We ran GGA-PBEsol on Au₄Cr (C2/m) and found that its D(E) averaged from about 0.4 eV below to about 0.4 eV above E_F is 0.482 states/eV per atom and its maximum local spin moment is 3.546 μB. Measurements on Au4Cr (Au4X structure, I4/m) find an ordered moment of 3.2 μB (for Cr, literature magnetic measurement).
When copper carbodiimide (Cmcm) (on the lattice of NiCN2) is calculated with LDA, the D(E) averaged from about 0.4 eV below to about 0.4 eV above E_F is 0.538 states/eV per atom.
When AlCuPd₂ (Fmmm) is calculated with TM, the D(E) averaged from about 0.4 eV below to about 0.4 eV above E_F is 0.258 states/eV per atom.
When TiWSe₃Te (P3m1) (-4.5% biaxial strain in the (0001) plane, other dimensions held) is calculated with r²SCAN-L, the D(E) averaged from about 0.4 eV below to about 0.4 eV above E_F is 0.433 states/eV per atom.
We ran r²SCAN+rVV10 on Y2LuCd3 (P-3m1) and found that its D(E) averaged from about 0.4 eV below to about 0.4 eV above E_F is 0.733 states/eV per atom.
We ran BEEF-vdW on Ga2BiSbS4 (P2) and found that its D(E) averaged from about 0.4 eV below to about 0.4 eV above E_F is 0.132 states/eV per atom.
When SnAg (P2/m) is calculated with HSE, the D(E) averaged from about 0.4 eV below to about 0.4 eV above E_F is 0.306 states/eV per atom.
When SnZrTiWS₈ (P-1) is calculated with HSE, the D(E) averaged from about 0.4 eV below to about 0.4 eV above E_F is 0.244 states/eV per atom.